NbNi3 (Pmmn) | DFT (PBE) | volume per atom 12.4 Å³ per atom; vs lab value: volume 12.44 Å³/atom (diffraction)
magnesium ferrite (Cmcm) | r2SCAN+rVV10 | volume per atom 9.6 Å³ per atom; vs lab value: MgFe2O4 (P4122): volume 9.98 Å³/atom (diffraction)
Cs2LiIr(CN)6 (Fm-3m), gap: HSE06, wavelength: 589, thickness: 500 | r2SCAN+rVV10 with independent particles and HSE06's gap, at 589 nm | refractive index n at 589 nm (below the direct band gap) 1.73 | optical birefringence at λ = 589 nm (provided ħω is below the direct bandgap) 0.000
α-NaFeO2-type SrHfN2 | HSE06 hybrid DFT | calculated E_g^dir 1.86 eV
Cs5AuSn4 (P4/n) | r2SCAN meta-GGA | total magnetic moment per atom 0.00 μB/atom
manganese oxyhydroxide (Pmn21) | r2SCAN+U | total magnetic moment per atom 0.00 μB/atom
MnFe2N (I4/mmm), transition: Curie | PBE force theorem | θ_CW (magnetic force theorem) 527 K | spin-wave bandwidth (magnetic force theorem) 631 meV | spin-wave stiffness constant (magnetic force theorem) 1813 meV Å²
Rb2WNF5 (I4mm) | r2SCAN meta-GGA | ρ_calc 4.45 g cm⁻³ | energy above the convex hull of competing phases 15 meV atom⁻¹ | cohesive energy per atom 4.65 eV atom⁻¹
Fe2SiSe4 (P-42m) | r2SCAN meta-GGA | ρ_calc 4.61 g cm⁻³ | cohesive energy per atom 3.85 eV atom⁻¹
ZrIrSi (Pnma) | r2SCAN meta-GGA | formation energy per atom -1.20 eV atom⁻¹
La8Ni4Al4I3 (P-6m2) | PBEsol, Reuss's bound at 300 K | B_R (300 K, PBEsol) 33 GPa
Sr3CaO4 (Cmmm) | HSE06 hybrid DFT | calculated E_g^dir 4.84 eV